PBE predicts that tetragonal Re-Pd-Al compound Re$_6$PdAl$_3$ (P4/mmm) has a computed bandgap of 0.00 eV. r2SCAN gives Ba5PdSn4 (P-1) a maximum atomic magnetic moment μ$_{max}$ of 0.02 μB, a saturation magnetization of 0.01 T and a modulus of the electron spin polarization P(E$_F$) of 1 %. r²SCAN+D4 predicts that POBr3 (Pnma) has a ρ$_{calc}$ of 3.39 g/cm^3. When POBr3 (phase not stated) is measured, the density is 3.428 g/cm³ (90 K). r2SCAN predicts that YbCuGe (P63/mmc) has a volume of 19.1 Å^3/atom. In the lab, YbCuGe (P63mc) shows a volume of 18.04 Å³/atom (diffraction). r²SCAN+U gives monoclinic lithium cobalt iron oxide (LiCoFeO$_3$) (C2/m) a volume of 9.2 Å^3/atom. r²SCAN+rVV10 gives Cs3PdIn2As3 (P-62m) a volume of 33.5 Å^3/atom. r²SCAN+U predicts that CuNiO2 (C2/m) has a computed E$_g$ (direct) of 1.59 eV. r²SCAN+rVV10 gives monoclinic SiH$_4$ (P2$_1$/c) a lattice energy of 19.1 kJ/mol.